{"compound": "rhombohedral NaBiFeTaO6", "space_group": "R3", "method": "derived from displacements and Berry phases for the dielectric response (r²SCAN+U)", "average polar-mode frequency ⟨ω⟩ [cm⁻¹]": 160}
{"compound": "tetragonal YSiF", "space_group": "P4/nmm", "method": "r2SCAN", "imaginary part of the interband dielectric function averaged over 800–2500 nm": 20.2, "average C_abs/V of a small sphere in water (λ = 700–1350 nm) [μm² per μm³]": 5.1, "average C_abs/V of a small sphere in water (λ = 400–700 nm) [μm² per μm³]": 24.2}
{"compound": "monoclinic GeSiSe3", "space_group": "C2/m", "method": "Kwant, on bands from HSE06 with spin-orbit coupling", "tunnel diode peak current density JP [log₁₀ of A/cm²]": 0.0, "tunneling resistance-area product (RA) at zero bias [log₁₀ of Ω cm²]": -1.9, "J_tunnel at 0.3 V reverse bias [log₁₀ of A/cm²]": 3}
{"compound": "monoclinic ZnSn2Br6", "space_group": "Cm", "method": "a learned potential, on a structure that the potential relaxed and DFT didn't", "volume of the MLFF-optimized structure without DFT optimization [Å^3/atom]": 33.21, "MLIP formation energy (MLIP-relaxed structure, no DFT relaxation) [eV atom⁻¹]": -0.871, "ML-potential decomposition energy (negative if stable, structure relaxed by the potential and not by DFT) [meV atom⁻¹]": 60}
{"compound": "tetragonal ZnBeTe2", "space_group": "I-42d", "method": "r²SCAN+rVV10", "mass density [g/cm3]": 5.46, "E_compound − E_competing phases [meV atom⁻¹]": 6, "atomisation energy per atom [eV atom⁻¹]": 3.14}
{"compound": "cubic ErHg", "space_group": "Pm-3m", "method": "r2SCAN", "mean atomic volume [Å^3/atom]": 24.4, "observed": "volume = 24.21 Å³/atom (diffraction)"}
{"compound": "Sc4SiTe3", "space_group": "P2/c", "method": "r²SCAN with the coupling to phonons", "electronic heat capacity coefficient γel (r2SCAN functional) [mJ/(mol K²)]": 10.81}
{"compound": "orthorhombic Hf3ZrNb2Al2", "space_group": "Pmmm", "method": "r²SCAN, at 300 K with vibrations", "equilibrium volume at room temperature (r2SCAN + phonons) [Å^3/atom]": 19.57}
{"compound": "hexagonal Ni3InGa2", "space_group": "P6/mmm", "method": "r2SCAN", "ΔEf [eV atom⁻¹]": -0.32}
{"compound": "orthorhombic CsHgScSe3", "space_group": "Cmcm", "system": "gap: HSE06, wavelength: 589, thickness: 500", "method": "r²SCAN with independent particles and HSE06's gap, at 589 nm", "refractive index at 589 nm (for photon energies below the direct gap)": 2.83, "Δn at 589 nm (for hν < direct Eg)": 0.501}
{"compound": "tetragonal PrReOsSi2", "space_group": "I-4m2", "method": "r2SCAN", "remark": "4f moments left out; the magnetic order is undecided", "maximum atomic magnetic moment μ_max [Bohr magnetons]": 0.14, "saturation magnetic polarisation Js [T]": 0.04, "absolute value of the spin polarization at EF [%]": 6, "energy by which FM order is favored over the best competing order [meV per magnetic atom]": 2}
{"compound": "monoclinic Sr2Bi2ZnTi3O12", "space_group": "Cm", "method": "r2SCAN", "mean atomic volume [Å^3/atom]": 13.4}
{"compound": "KCu3O2", "space_group": "P-3m1", "method": "r²SCAN+rVV10", "ΔEf [eV atom⁻¹]": -0.75}
{"compound": "tetragonal GaAl3As4", "space_group": "I-42m", "system": "(103) surface", "method": "r2SCAN", "surface formation energy [J m⁻²]": 1.05}
{"compound": "orthorhombic ZrGeSi", "space_group": "Cmcm", "method": "r2SCAN", "rigidity modulus [GPa]": 90, "Young's modulus E [GPa]": 218}
{"compound": "Sc3AsSeS", "space_group": "P3m1", "method": "r²SCAN+rVV10, from the optical spectrum", "plasma frequency of the conduction electrons [eV]": 3.97}
{"compound": "trigonal YTiTaO6", "space_group": "P3", "system": "(01-11) surface", "method": "r2SCAN", "surface formation energy [J m⁻²]": 0.95}
{"compound": "tetragonal Ag2ZnGeTe4", "space_group": "I-42m", "method": "r²SCAN+rVV10", "mass density [g/cm3]": 5.97, "E_compound − E_competing phases [meV atom⁻¹]": 30, "atomisation energy per atom [eV atom⁻¹]": 2.91}
{"compound": "CuZn2Au3Si2Te8", "space_group": "P-4", "method": "perturbation theory (r²SCAN)", "ion-clamped dielectric constant passed to AMSET": 13.3}
{"compound": "tetragonal TiNb4Al", "space_group": "P4/mmm", "method": "LDA", "bulk modulus K [GPa]": 166}
{"compound": "monoclinic Ag2Ga2Te3Se", "space_group": "C2", "method": "r2SCAN", "electronic contribution to the dielectric constant from r2SCAN": 9.43}
{"compound": "orthorhombic CuGaSeS", "space_group": "I2_12_12_1", "method": "r2SCAN", "rigidity modulus [GPa]": 35, "Young's modulus E [GPa]": 92}
{"compound": "cubic Y3AlN", "space_group": "Pm-3m", "method": "linear response in r²SCAN", "EPC constant λ": 0.22}
{"compound": "2H-WSe2", "method": "r²SCAN+rVV10", "bulk modulus K [GPa]": 52, "observed": "bulk modulus = 72 GPa"}